According to SevenNet-0 (machine-learned potential), TiSiC2 (P3m1) has a bulk elastic modulus of 220 GPa.

At the MACE-MPA-0 (machine-learned potential) level, WN (P63/mmc) shows a cell volume per atom of 9.9 Å3/atom. Experimentally, WN (P-6m2) has a volume of 10.23 Å³/atom (diffraction).

According to HSEsol, CdZn5O6 (P3m1) has a calculated bandgap energy of 1.61 eV.

According to PET-OMAD-S (machine-learned potential), SnGe (P63/mmc) has a cell volume per atom of 23.6 Å3/atom.

At the PBEsol level, MnPtAgSn (F-43m) (keeping the MnPtAgGe lattice) shows a density of states within about 0.2 eV of the Fermi energy of 0.332 states/eV per atom, a mean Fermi speed of 6.667 10⁵ m/s, an electron spin polarization in an energy window around EF of -2.06 % and a largest on-site spin moment of 3.525 μ_B.

At the Stillinger-Weber (force field) level, Cd3Hg2Te5 (R3m) shows a cell volume per atom of 33.9 Å3/atom.

At the HSE06@PBE level, Zn4S3Se (Pm) shows a calculated bandgap energy of 2.92 eV.

At the HSE06 level, Ge9Si (Imm2) shows a calculated smallest direct gap of 1.035 eV.

At the MACE-MPA-0 (machine-learned potential) level, Y3Sc4InN8 (Pm) shows a Hill shear modulus of 127.4 GPa, a Young's modulus E in the Hill approximation of 308.2 GPa, a Poisson's ratio from the Hill-averaged bulk and shear moduli of 0.210, a polycrystalline longitudinal elastic wave velocity vl of 8.014 km/s, a transverse wave speed cT in a polycrystalline solid of 4.857 km/s and a ΘD (elastic) of 680.6 K.

At the PBEsol level, Cu2GaAlO4 (P-3m1) (+2.4% biaxial strain in the (0001) plane, other dimensions held) shows a static dielectric constant of 10.2.

According to PET-OMat-S (machine-learned potential), TaSi3C2Ge2 (Pm) has a Hill shear modulus of 69.77 GPa and a Young's modulus E in the Hill approximation of 178.0 GPa.

At the PBE level, BaSr2P2O8 (R-3m) (under biaxial strain of +3% in the (0001) plane) shows a directionally averaged hole effective mass (harmonic mean) of 2.198 m0, a strain energy Es of 10.04 meV/atom and an average in-plane stress (tensile positive) of 3.938 GPa.